First-principles data

Compound & Symmetry & Case & Theory & Remark & Result & experiment \\
\hline
InGaNAs & P3m1 & (11-20) surface, 7.4 Å film & PBE & - & electron affinity 4.38 eV & - \\
KBiO3 & R-3c & (11-20) surface, 6.0 Å film & PBE & - & surface energy 0.47 J/m2 & - \\
HfOTe & P3m1 & (11$\bar{2}$0) surface, 8.8-Å-thick slab & r2SCAN & - & ionization energy 5.76 eV & - \\
HfTiO$_4$ (hafnium titanate) & I$\bar{4}$m2 & - & PBE & - & volume 13.1 Å³/atom & - \\
3C-germanium carbide & - & - & PBE & - & shear modulus (Hill average) 147.3 GPa; Young's modulus (Hill average) 343.4 GPa; elastic constant C11 311.1 GPa; elastic constant C12 100.9 GPa; elastic constant C44 184.8 GPa; Poisson's ratio (Hill average) 0.165 & - \\
Al$_4$PAs$_2$Sb & R3m & (11$\bar{2}$0) surface, 4.1-Å-thick slab & HSEsol & - & electron affinity 3.57 eV & - \\
rock-salt zirconium(IV) carbide & - & (110) surface, 6.6-Å-thick slab & PBE & doubtful: it includes the strain energy of another functional's geometry & surface energy 3.15 J/m2 & ZrC (Fm-3m): mean surface energy = 0.9 J/m² \\
Pt$_2$GeSi & P2$_1$/m & - & PET-MAD-S 1.6 (machine-learned potential) & without LO-TO splitting & top optical phonon 360 cm-1 & - \\
ZrHf$_2$C$_3$ & Immm & - & PBE & doubtful: it includes the strain energy of another functional's geometry & energy of formation -0.98 eV/atom & - \\
Sr3InN3 & P63/m & - & PBEsol & - & energy of formation -0.55 eV/atom & - \\
SrB$_6$ (strontium boride) & Pm$\bar{3}$m & - & r2SCAN & - & lattice constant a 4.191 Å & a = 4.198 Å (CaB6 type, 300 K, X-ray diffraction) \\
GaBP$_2$ & R3m & In$_\text{Ga}$ defect, 1 out of 7 & PET-OMat-S (machine-learned potential) & - & substitution energy 1.32 eV & - \\
Hf$_3$S$_4$Se$_2$ & C2/m & - & rev-vdW-DF2 & - & hole mass (harmonic mean over directions) 0.611 m_e & - \\
NiGa$_2$S$_4$ (nickel thiogallate) & P$\bar{3}$m1 & sheet, layer count 1 & r2SCAN & not the ground state & ionization energy 4.84 eV & - \\
Pb$_2$SSe & P4mm & - & HSE06@PBE & - & calculated widest gap near the Fermi level 0.605 eV; calculated gap between filled and empty levels 0.605 eV & PbS0.5Se0.5 (alloy, Fm-3m): band gap = 0.33 eV (300 K) \\
TiGeO$_4$ & Cmmm & (010) surface, 16.1-Å-thick slab & r2SCAN & - & ionization energy 7.95 eV & - \\